DFT results

Compound; Symmetry; System; Functional; Atomic volume [Å³ per atom]; experiment
AlB₄N₅; R3m; -; PET-MAD-S 1.6 (machine-learned potential); 6.8; -
Zr₄O₇Te; Pmm2; +1.2% axial strain in the [010] direction; PET-OMAD-S (machine-learned potential); 14.1; -
ordered Ta₀.₅Nb₀.₅Co₂; F-43m; -; PET-OMat-S (machine-learned potential); 12.6; -
hexagonal lanthanum(III) oxide; P-3m1; biaxial ε_∥ = -3%, (0001) plane; GGA-PBEsol; 15.6; unstrained La2O3 (Ia-3): volume = 18.62 Å³/atom (diffraction)